DFT results

Within PET-OMAD-S+D3(BJ) (machine-learned potential), As2Si3O9 in P63/m is found to have an atomic volume of 12.8 Å³ per atom.

Within PBEsol, Hf replacing Nb (site 3 of 3) in TaNb5N6 in Pmm2 (10% Hf doping) is found to have a theoretical electronic gap between occupied and empty levels of 0.000 eV.

Within PBE0@PBE, the (10-10) wurtzite CdS surface (14.5-Å-thick slab) is found to have a theoretical minimum direct energy gap of 2.937 eV. In experiments on bulk CdS (P63mc), the band gap is 2.42 eV (bulk).

Within PBE, Zr replacing Ti in TiTaNi4 in F-43m (substituted fraction x = 1/4) is found to have an energy of substitution of -0.08 eV.

the (100) SrZnPF surface in P4/nmm (4.0-Å-thick slab) was studied in vdW-DF2, where its electron affinity χ equals 3.02 eV.

Within PBE+D3(BJ), a free-standing 2D crystal of CuSnO2 in P4mm (4 monolayers) is found to have an average nearest-neighbor distance of 2.027 Å, a geometric thickness (center to center of the outermost atoms) of 14.45 Å and a mean interlayer spacing ⟨d⟩ of 4.303 Å.

Pt2Si in I4/mmm was studied in r²SCAN+D3(BJ)-ATM, where its N(E) within ~0.4 eV of EF equals 0.260 states/eV per atom.

Mo replacing Nb in NbGa3 in I4/mmm (20% Mo doping) was studied in PBEsol, where its N(E) within ~0.4 eV of EF equals 0.255 states/eV per atom.

Within PET-OMat-S (machine-learned potential), the (11-20) NaBiS2 surface in R-3m (4.0-Å-thick slab) is found to have a surface energy per unit area of 0.24 J/m2.

Within AM05, the (11-20) NbMoN2 surface in P-6m2 (5.9-Å-thick slab) is found to have a workfunction of 3.70 eV.

ZrSiC2 in P63mc was studied in PET-MAD-S 1.6 (machine-learned potential), where its lowest optical phonon frequency at Γ (imaginary shown as negative) equals 67.56 cm⁻¹.

A substitutional Bi impurity in trigonal Se (+1.6% (0001) epitaxial strain, dopant fraction 1/27) was studied in PBEsol (remark: doubtful), where its net spin magnetisation per cell equals 0.160 μB and its maximum spin magnetic moment on a single atom equals 0.028 μB.

Bi substituting for Mg in MgCr2O4 in I41/amd (1 in 4) was studied in r2SCAN, where its theoretical largest gap near EF equals 1.770 eV and its theoretical electronic gap between occupied and empty levels equals 0.000 eV. Experimentally, MgCr2O4 (Fd-3m) has an optical gap of 1.95 eV (nanostructure, diffuse reflectance).

A neutral Al vacancy (site 2 of 3) in ScGaAl6N8 in C2/m (48-atom cell, from the pure elements) was studied in revPBE (remark: doubtful: it includes the strain energy of another functional's geometry), where its defect formation energy equals 7.15 eV.

Within LDA, the (11-20) ordered In0.5Ga0.5Te surface in R-3m (6.3-Å-thick slab) is found to have an average nearest-neighbor distance of 2.781 Å, a film thickness measured between the outermost atomic centers of 5.266 Å and a minimum distance between any two atoms of 2.528 Å.

Within r2SCAN, a neutral Pb antisite on the Cd site in Na2CdPb in F-43m (32-atom cell, chemical potentials of the pure elements) (remark: doubtful: it includes the strain energy of another functional's geometry) is found to have a defect formation energy of 0.45 eV.

A free-standing 2D crystal of GeSb2Te4 in R3m (1 ML) was studied in r2SCAN, where its theoretical minimum direct energy gap equals 0.621 eV.

Within PBEsol, a (110)-oriented surface of orthorhombic tridymite (SiO2) in C2221 (13.1-Å-thick slab) is found to have a surface energy per unit area of 1.70 J/m2. In the lab, SiO2 (amorphous) shows a mean surface energy of 0.259 J/m² (296 K, surface enthalpy, dried precipitated silica gel, heat of solution calorimetry).

Within HSE03, Bi substituting for Se (site 2 of 3) in In4Se3S in P3m1 (8.33% Bi) (remark: doubtful) is found to have a net spin magnetisation per cell of 0.000 μB and a maximum spin magnetic moment on a single atom of 0.000 μB.

B3P2As in I-4m2 was studied in PBEsol, where its hole eff. mass (directional harmonic avg.) equals 0.260 m₀.

In replacing Sn in ThCoSn in P-62m (substituted fraction x = 1/9) was studied in r2SCAN, where its energy of substitution equals 0.28 eV.

Within PBEsol, Sr4HfTiZr2O12 in P4/m is found to have an average high-frequency dielectric constant of 4.959.

Within LDA, Al replacing Si in ZrBeSi in P63/mmc (substituted fraction x = 1/8) is found to have a theoretical electronic gap between occupied and empty levels of 0.000 eV.

Within LDA, the (11-20) Si2CGe surface in P3m1 (5.2-Å-thick slab) (remark: doubtful: it includes the strain energy of another functional's geometry) is found to have a surface energy per unit area of 0.88 J/m2.